| Crystal | Space group | System | expt. | Method | Remark | Result |
|---|---|---|---|---|---|---|
| Ga2Al4P3Sb3 | P-4m2 | 44% unlike-species pairs, P-4m2 ordering | - | AM05 | - | heat of formation -0.23 eV per atom |
| ordered In0.75Ga0.25PO4 | C2 | - | - | r²SCAN | - | heat of formation -1.96 eV per atom |
| RuGe2 | P4/mmm | - | - | GGA-PBEsol | - | volume 15.9 Å3/atom |
| Fe4Co8In3Ga | Pm-3m | - | - | r2SCAN-L | doubtful: it includes the strain energy of another functional's geometry | heat of formation -0.02 eV per atom |
| C32H30O8S2 | P-1 | pressurized to 1.5 GPa | - | PET-OMAD-S+D3(BJ) (machine-learned potential) | without LO-TO splitting | ω_max(Γ) 3121 cm⁻¹ |
| MgSnZnSe3 | P3m1 | - | - | WC | doubtful: it includes the strain energy of another functional's geometry | heat of formation -0.68 eV per atom |
| Ag2SiTe3 | Cm | - | - | PET-MAD-S 1.6 (machine-learned potential) | - | volume 30.9 Å3/atom |
| Ba4Pt2AuZn | P-6m2 | +1.6% (11-20) biaxial strain | - | r²SCAN | - | electronic density of states near the Fermi level (within about 0.2 eV) 0.686 states/eV per atom; strain-induced change in total energy 1.336 meV per atom; direction-averaged in-plane stress σip (positive for tension) 0.378 GPa |
| Ba2LiAg3Sn4 | P-4m2 | - | - | r²SCAN | - | volume 26.8 Å3/atom |
| ordered BiSbS1.5Te1.5 | P2/m | - | - | BEEF-vdW | - | volume 32.4 Å3/atom |
| Au2HgSnSSe3 | Cm | - | - | r²SCAN | - | harmonic average of the effective mass of holes over crystal directions 0.489 mₑ |
| BaCdPt | P4/nmm | -1.2% (001) biaxial strain | - | r²SCAN | - | volume 27.1 Å3/atom |
| CuGaSTe | R3m | - | - | TM | - | electronic density of states near the Fermi level (within about 0.2 eV) 0.140 states/eV per atom |
| CO2 | Pbcn | - | - | r2SCAN+rVV10 | - | heat of formation -1.39 eV per atom |
| Sr2CaRuO6 | I4/m | -1.6% (001) biaxial strain | - | LDA | - | volume 12.6 Å3/atom |
| Li2SnTe3 | Cm | ordered variant in Cm | - | LDA | doubtful: it includes the strain energy of another functional's geometry | heat of formation -0.45 eV per atom |
| La2AgAuO4 | P-1 | +2% axial strain in the [010] direction | - | HSE | - | theoretical Eg 3.05 eV |
| La3ScPt4 | P4/mmm | - | - | GGA-PBEsol | - | shear modulus (VRH average) 22.00 GPa; isotropic Young's modulus in the Voigt–Reuss–Hill (VRH) scheme 61.71 GPa; C11 129.0 GPa; C12 85.10 GPa; C13 92.13 GPa; C33 164.9 GPa |
| Cd3PbSe2Te2 | Fmm2 | - | - | HSE | - | conduction-band effective mass 0.27 mₑ |
| MoIr2Co | Cmcm | -0.75% biaxial strain in the (001) plane | - | r²SCAN | - | electronic density of states near the Fermi level (within about 0.2 eV) 0.837 states/eV per atom; strain-induced change in total energy 3.250 meV per atom; direction-averaged in-plane stress σip (positive for tension) -5.018 GPa |
| MnNi5Ga2 | I4/mmm | - | - | MACE-MPA-0 (machine-learned potential) | not the ground state; without LO-TO splitting | ω_max(Γ) 245 cm⁻¹ |
| scheelite-type LuVO4 | - | +1.6% (001) biaxial strain, out-of-plane dimension fixed | LuVO4 (I41/amd): optical gap 3.76 eV (at an unstated temperature, by optical absorption, on a single crystal) | HSE | - | theoretical Eg 4.27 eV |
| Ta5Nb | P-3m1 | - | - | HSE | - | theoretical Eg 0.00 eV |
| Pt5Al6 | Immm | - | - | LDA | doubtful: it includes the strain energy of another functional's geometry | heat of formation -0.95 eV per atom |
| ordered Hf0.5Ti0.5GeO4 | C2/m | - | - | HSE | - | theoretical Eg^dir 3.143 eV |
| VRh8 | I4/mmm | - | - | GGA-PBEsol | - | electronic density of states near the Fermi level (within about 0.2 eV) 1.086 states/eV per atom; shear modulus (VRH average) 166.8 GPa; isotropic Young's modulus in the Voigt–Reuss–Hill (VRH) scheme 419.8 GPa; C11 532.1 GPa; C12 119.8 GPa; C13 214.3 GPa |
| Ti3TeSe | Cmcm | - | - | rev-vdW-DF2 | - | heat of formation -0.75 eV per atom |
| Sc2Bi2Sb2Se9 | Cm | - | - | PET-OMAD-S+D3(BJ) (machine-learned potential) | without LO-TO splitting | ω_max(Γ) 258 cm⁻¹ |
| PbGe2Se2Te | P3m1 | - | - | MACE-MPA-0 (machine-learned potential) | - | wavenumber of the lowest-lying optical phonon at the Brillouin zone centre (negative if imaginary) 39.74 cm⁻¹ |
| SnGeTe3 | P-31m | -2% (0001) biaxial strain | - | r2SCAN+rVV10 | - | volume 31.2 Å3/atom |
| NbCu3 | I4/mmm | - | - | MACE-MPA-0 (machine-learned potential) | - | wavenumber of the lowest-lying optical phonon at the Brillouin zone centre (negative if imaginary) 150.9 cm⁻¹ |
| ordered Hf0.5Zr0.5TiVRu | P-4m2 | - | - | optB88-vdW | - | electronic density of states near the Fermi level (within about 0.4 eV) 1.058 states/eV per atom; maximum spin magnetic moment on a single atom 1.682 μ_B |